Calculated properties

With PBEsol, we obtain for tetragonal Sr2IrH5 in I4mm, #107 (uniaxial [001] strain of +1.2%) a volume per atom of 13.6 Å3/atom. Calculations on monoclinic LiCuGa2Se2S2 in C2, #5 ((010) in-plane biaxial strain of +2.4%) with HSE06 (remark: without LO-TO splitting) yield an ω_max(Γ) of 354 cm-1. With r2SCAN, we obtain for Na3Cd2Cl7 in I4/mmm a softest optical mode frequency at q = 0 (negative if unstable) of -93.53 cm-1, a direction-averaged optical dielectric constant of 2.765, a mean long-wavelength refractive index of 1.663 and an optical birefringence (extraordinary minus ordinary) of -0.013. With PBEsol, we obtain for orthorhombic InAlB2N4 in Pmm2, #25 a formation energy of -0.54 eV atom⁻¹. With optB86b-vdW, we obtain for rhombohedral Ga4Al3PAs6 in R3m, #160 (cell parameters taken from In4Al3PAs6) (remark: doubtful: the gap is so narrow that the bands may be crossed or inverted) a calculated band gap of 0.07 eV. With r2SCAN, we obtain for hexagonal SrAg5 in P6/mmm, #191 ((11-20) in-plane biaxial strain of +3%) a softest optical mode frequency at q = 0 (negative if unstable) of 41.76 cm-1. Calculations on Ge6STe5 in C2/m with HSE06 (remark: doubtful) yield a direction-averaged hole mass m_h (harmonic mean) of 0.027 m₀. With r2SCAN, we obtain for orthorhombic AgCu2AsO4 in Pmn2_1, #31 a formation energy of -0.77 eV atom⁻¹. Calculations on antifluorite Na2Se in Fm-3m with PET-MAD-S 1.6+D3(BJ) (machine-learned potential) yield a volume per atom of 25.1 Å3/atom. In the lab, Na2Se (Fm-3m) shows a volume of 26.31 Å³/atom (diffraction). Calculations on Sc4SiSe3 in I4/mmm (+2% uniaxial strain along [100], other dimensions held) with PBEsol yield a softest optical mode frequency at q = 0 (negative if unstable) of 92.43 cm-1. With PBEsol, we obtain for Sr4Rh4PbSi3 in I4mm a softest optical mode frequency at q = 0 (negative if unstable) of 75.27 cm-1. With LDA, we obtain for tetragonal BaCu2O2 in I4_1/amd, #141 a volume per atom of 15.5 Å3/atom. Experiment gives BaCu2O2 (I41/amd) a volume of 16.48 Å³/atom (diffraction). With PBEsol+SOC, we obtain for tetragonal W2MoPd in P4/mmm, #123 a calculated band gap of 0.00 eV. With v2-sregTM, we obtain for tetragonal TiSi4C5 in I-4, #82 a calculated band gap of 1.91 eV. Calculations on monoclinic PbSn4Te5 in C2/m, #12 with PBEsol yield a volume per atom of 31.5 Å3/atom. With r2SCAN+D3(BJ), we obtain for orthorhombic Mg2GaPN4 in Pmn2_1, #31 a softest optical mode frequency at q = 0 (negative if unstable) of 155.7 cm-1, a direction-averaged optical dielectric constant of 4.338 and a mean long-wavelength refractive index of 2.083. Calculations on monoclinic TaAsO in P2_1/c, #14 with HISS (remark: doubtful) yield a calculated smallest valence-to-conduction band gap at the same k-point of 0.762 eV. With HSE06, we obtain for tetragonal MgHgSn2P4 in I-4, #82 (uniaxial [001] strain of -0.8%) a calculated band gap of 1.31 eV. With HSE06, we obtain for orthorhombic Rb2ZrClI2Br3 in Fmm2, #42 a volume per atom of 38.9 Å3/atom. With r2SCAN+D3(BJ), we obtain for rhombohedral GeSbSe3 in R-3, #148 a conduction-band effective mass of 0.13 m₀. Calculations on tetragonal Zr2PtH2 in I4/mmm, #139 with SevenNet-0 (machine-learned potential) yield a C44 of 34.18 GPa, an isotropic Poisson ratio (VRH) of 0.434, a polycrystalline P-wave velocity of 4.348 km s⁻¹, a polycrystalline shear wave velocity of 1.488 km s⁻¹ and a θ_D^el of 212.3 K. Calculations on monoclinic MgCdZn2TeSe3 in Cm, #8 with r2SCAN yield a mean interatomic distance between tellurium and its 4 nearest neighbouring atoms of 2.701 Å and a mean interatomic distance between selenium and its 4 nearest neighbouring atoms of 2.549 Å. Calculations on MgHgS2 in R-3m with HSE06 yield a cell parameter a of 3.967 Å, a c-axis length of 21.45 Å, a mass per unit volume of 4.926 g/cm³, an average nearest-neighbor distance ⟨d_NN⟩ of 2.391 Å, a minimum first-shell coordination distance d_min of S of 2.317 Å and a longest center-to-vertex distance in the S coordination polyhedron of 2.613 Å. With PBEsol, we obtain for tetragonal MoPt2Au in P4/mmm, #123 (cell parameters taken from MoPt2Cu) a softest optical mode frequency at q = 0 (negative if unstable) of 107.2 cm-1.